First-principles data

Task: estimate the DFT-PBEsol result for LiGaS2 [Pna2_1, no. 33].
Answer: ΔHf -1.03 eV per atom

Task: estimate the DFT-PBE result for NaYTe4O10 [P4_2/nbc, no. 133].
Answer: mean atomic volume 17.7 Å³ per atom
Experiment gives it a volume of 16.82 Å³/atom (298 K, diffraction).

Task: estimate the BEEF-vdW result for Re2C [P6_3/mmc, no. 194].
Answer: lattice parameter along the a axis 2.859 Å and unit-cell edge length c 9.898 Å
In the lab, it shows a = 2.842, c = 9.858 Å (powder XRD).

Task: estimate the revPBE+D3 result for CsCl-type CsBr [Pm-3m, no. 221].
Answer: bulk modulus 12 GPa
In experiments on it, the bulk modulus is 16 GPa (cubic, 293 K, polycrystalline average calculated from single-crystal elastic data).

Task: estimate the PBE0 result for alpha-Hf.
Answer: Debye temperature 286 K
Experimentally, it has a Debye temperature of 252 K (hex).

Q: What does HSE06+D3 give for skutterudite CoAs3 [Im-3] (remark: without LO-TO splitting)?
A: The highest phonon wavenumber at q = 0 (without LO–TO splitting) is 363 1/cm.

Task: estimate the rev-vdW-DF2 result for m-LaVO4.
Answer: mean atomic volume 13.9 Å³ per atom
Measurements on it find a volume of 13.91 Å³/atom (diffraction).

Q: What does PBE+D3 give for BiPS4 [Ibca, no. 73]?
A: The lattice parameter along the a axis is 10.790 Å, the unit-cell parameter b is 10.689 Å and the unit-cell edge length c is 19.198 Å.
In experiments on it, a = 10.601, b = 11.112, c = 19.661 Å (diffraction, on the paper's own axes).

Task: estimate the DFT-PBE result for cubic perovskite BaZrO3 (remark: the highest of several).
Answer: LO phonon frequency at Γ 662 1/cm

Task: estimate the PET-MAD (a learned potential that was trained on r2SCAN), at its own relaxed structure and not DFT's result for SnF4 [I4/mmm].
Answer: ΔHf -2.62 eV per atom
Experimentally, SnF4 (I4/mmm) has a formation enthalpy of -1188 kJ/mol (298.15 K).

Task: estimate the DFT-PBEsol result for CsCl-type TlBr.
Answer: speed of sound for longitudinal waves 2.30 km/s, shear wave velocity 1.18 km/s and Debye temperature 127 K
When TlBr (Pm-3m) is measured, the longitudinal speed of sound is 2.13 km/s (298 K), the transverse speed of sound is 1.096 km/s (CsCl type, single crystal, 298 K, Hill average of single-crystal constants, ultrasonic pulse) and the Debye temperature is 116 K (cubic, single crystal).

Task: estimate the rev-vdW-DF2 result for CeMoO4Cl [Pc, no. 7].
Answer: net spin moment 0.00 μB per atom

Task: estimate the r2SCAN0 result for cubic SrCl2 (remark: without LO-TO splitting).
Answer: highest phonon wavenumber at q = 0 (without LO–TO splitting) 185 1/cm

Q: What does AM05 give for Fe2P [P-62m, no. 189]?
A: The isotropic shear modulus is 125 GPa, the orientation-averaged Young's modulus is 320 GPa, the effective isotropic Poisson ratio is 0.277, the elastic tensor component C11 is 391 GPa, the elastic tensor component C12 is 187 GPa and the elastic tensor component C13 is 150 GPa.

Q: What does G₀W₀@r2SCAN give for KGaSnSe4 [I222, no. 23] (r2SCAN+rVV10 optimized structure)?
A: The calculated E_gap is 3.29 eV.
Measurements on KGaSnSe4 (γ, cubic, Pa-3) find a band gap of 2.1 eV.

Q: What does PET-OMat (a learned potential that was trained on PBE), at its own relaxed structure and not DFT's give for D88 Zr5Si3?
A: The mean atomic volume is 19.4 Å³ per atom.
In experiments on it, the volume is 18.71 Å³/atom (diffraction).

Q: What does optB86b-vdW give for paraelectric SbSI [Pnma, no. 62]?
A: The ΔHf is -0.36 eV per atom.
Measurements on SbSI (phase not stated) find a formation enthalpy of -25.4 kcal/mol, or -0.367 eV/atom (vapour pressure measurement).

Task: estimate the vdW-DF2 result for ferroelectric LiNbO3 [R3c].
Answer: isotropic shear modulus 58.3 GPa, orientation-averaged Young's modulus 148 GPa, effective isotropic Poisson ratio 0.266, elastic tensor component C11 186 GPa, elastic tensor component C12 62.2 GPa and elastic tensor component C13 60.6 GPa
Experiment gives it a shear modulus of 68 GPa, a Young's modulus of 170 GPa, a Poisson's ratio of 0.261 (trigonal, single crystal, 298 K, Hill average of single-crystal constants, adiabatic, ultrasonic pulse), a C11 of 203 GPa (single crystal, constant field), a C12 of 53 GPa (single crystal) and a C13 of 75 GPa (trigonal, single crystal, 293 K, ultrasonic).

Task: estimate the DFT (r2SCAN) result for C40 NbSi2.
Answer: ΔHf -0.53 eV per atom
As measured, it has a formation enthalpy of -134.2 kJ/mol.

Task: estimate the BEEF-vdW result for perovskite EuMnO3.
Answer: ΔHf -2.42 eV per atom

Task: estimate the r2SCAN+rVV10 result for Cu12Sb4S13 tetrahedrite.
Answer: lattice parameter along the a axis 10.248 Å
Experiment gives Cu12Sb4S13 (I-43m) a = 10.327 Å (tetrahedrite).

Task: estimate the vdW-DF3-opt2 result for rock-salt LaS (remark: the same as its TO mode, since it is a metal in this method).
Answer: LO phonon frequency at Γ 266 1/cm

Q: What does RPA give for tetragonal Fe2B (single point on the r2SCAN geometry)?
A: The ΔHf is -0.24 eV per atom.
When it is measured, the formation enthalpy is -17 kcal/mol (298 K).

Q: What does B3LYP give for O'3-NaNiO2 [C2/m]?
A: The ΔHf is -1.46 eV per atom.